DFT results

| crystal | symmetry | system | method | remark | result | measured |
|---|---|---|---|---|---|---|
| InMoO4F | C2/m | at 3 GPa | WC | - | calculated E_g^dir 3.807 eV | - |
| GeSi7 | P-43m | +1.2% uniaxial strain along [111] | Tersoff (force field) | - | ΔE vs. the undeformed cell 1.511 meV atom⁻¹; uniaxial stress (tension positive) 1.983 GPa | - |
| L10 MnNi | P4/mmm | - | DFT (r2SCAN) | - | volume 12.4 Å³ per atom | volume 11.89 Å³/atom (diffraction) |
| HfCu | P4/nmm | on the lattice of HfPd | hybrid DFT (HSE06) | without LO-TO splitting | highest-frequency Γ mode without LO–TO splitting 156 cm-1 | - |
| Mg3HgSe4 | R-3m | - | DFT-PBEsol | - | mass per unit volume 5.809 g/cc; mean NN distance 2.748 Å; length of lattice vector a 3.907 Å; c-axis length 38.24 Å; average Hg-site bond length (6 nearest neighbors) 2.831 Å | - |
| Cu6SiO8 | F-43m | - | MACE-MPA-0 (machine-learned potential) | - | incompressibility 45 GPa | - |
| La3AuIn2 | P4/mmm | - | DFT-PBEsol | - | resistivity–mean free path product in the basal plane 17.25 10⁻¹⁶ Ω m²; ρλ along the c-axis 13.76 10⁻¹⁶ Ω m²; Poisson's ratio (Voigt–Reuss–Hill average) 0.360; aggregate compressional wave velocity V_P 3.138 km/s; transverse acoustic velocity v_T in polycrystalline form 1.466 km/s; Debye temperature from elastic constants 161.6 K | - |
| VIr | Pmma | on the lattice of CrIr | hybrid DFT (HSE06) | - | density of states within about 0.2 eV of the Fermi energy 0.845 states/eV per atom; Fermi velocity averaged over the Fermi surface 3.979 10⁵ m/s | - |
| Co3PtN | Pm-3m | -2% biaxial strain in the (001) plane | DFT (r2SCAN) | - | softest optical mode frequency at q = 0 (negative if unstable) 116.1 cm-1 | - |
| Ta2PtGa3 | R-3m | - | hybrid DFT (HSE06) | - | volume 15.5 Å³ per atom | - |
| Ti2GaP | Cmcm | - | BEEF-vdW | - | calculated bandgap energy 0.00 eV | - |
| InSb3Se3Te3 | Pm | - | r²SCAN+rVV10 | - | volume 29.7 Å³ per atom | - |
| InB4NAs4 | R3m | -1.2% biaxial strain in the (10-10) plane | hybrid DFT (HSE06) | - | calculated bandgap energy 1.06 eV | - |
| Cd4SSe3 | R3m | - | DFT (LDA) | - | volume 26.5 Å³ per atom | - |
| dicobalt nitride | Pnnm | - | HLE17 | - | density of states within about 0.2 eV of the Fermi energy 0.787 states/eV per atom | - |
| LuTaN2 | P6_3/mmc | - | r²SCAN+SOC | - | density of states within about 0.2 eV of the Fermi energy 0.013 states/eV per atom | - |